Compound; Space group; System; Functional; Remark; Energy of formation [eV/atom]; experiment
Ti4CoNi3Si4; Pm, No. 6; -; MACE-MPA-0 (machine-learned potential); -; -0.8; -
Ho2SmFe2Ga7; Amm2; -; PBE; -; -0.5; -
PbTi2ZrO6; P4/mmm; -; MACE-MPA-0 (machine-learned potential); -; -2.5; -
MgV2O6; Fm-3m, No. 225; -; r2SCAN; -; -2.3; MgV2O6 (C2/m): formation enthalpy = -2200.5 kJ/mol (298 K)
NbIrAl2; I-4m2, No. 119; -; PET-OMat-S (machine-learned potential); -; -0.5; -
HfSi; Cmmm, No. 65; initial space group Cmmm; MS2; doubtful: it includes the strain energy of another functional's geometry; -0.4; HfSi (Pnma): formation enthalpy = -142 kJ/mol (298 K)
ScBN2; Amm2; -; vdW-DF-C09; doubtful: it includes the strain energy of another functional's geometry; -1.5; -
HfVO4; P21, No. 4; -; PBE; doubtful: it includes the strain energy of another functional's geometry; -2.7; -
CdSc2O4; Fd-3m, No. 227; -; PBE; doubtful: it includes the strain energy of another functional's geometry; -2.8; -
Mo3ReS8; Imm2, No. 44; -; rev-vdW-DF2; -; -0.9; -
ZB GaAs; -; -; PBEsol; -; -0.3; formation enthalpy = -71 kJ/mol (298 K)
GaB2N2P; Amm2, No. 38; -; MACE-MPA-0 (machine-learned potential); doubtful: it includes the strain energy of another functional's geometry; -0.2; -
cubic BaZrO3; -; -; PBEsol; -; -3.4; formation enthalpy = -1780 kJ/mol (298 K, Barin's thermochemical tables)
PdPtTe2; C2/m, No. 12; -; PBE+D3(BJ); -; -0.3; -
T2-V5B2Si; -; -; PBEsol; -; -0.7; -
ordered In0.75Ga0.25Te; I-42m, No. 121; -; PBE; doubtful: it includes the strain energy of another functional's geometry; -0.3; -